DFT results

Crystal, Symmetry, Case, Theory, Calculated lowest direct bandgap [eV], expt.
sodium azide (NaN3), R-3m, -, PBE0@PBE, 6.556, -
cubic boron arsenide, -, at a pressure of 12 GPa, PBEsol, 3.357, "BAs (zinc blende, F-43m) at ambient pressure: smallest direct gap 4.12 eV (300 K, spectroscopic ellipsometry)"